Calculated properties

rock-salt NSc by DFT-r2SCAN -> calculated least direct gap 1.29 eV; vs measured: smallest direct gap 2.1 eV (rock-salt)
AgCl (P6$_{3}$/mmc) by r2SCAN+rVV10 -> calculated least direct gap 1.43 eV; vs measured: AgCl (Fm-3m): smallest direct gap 5.1 eV (roughly, at an unstated temperature, from the absorption edge)
BeInF5 (P-1) by r2SCAN+rVV10 -> calculated least direct gap 6.23 eV
InLu$_{3}$Te$_{5}$ (Pm) by r2SCAN+rVV10 -> calculated least direct gap 0.37 eV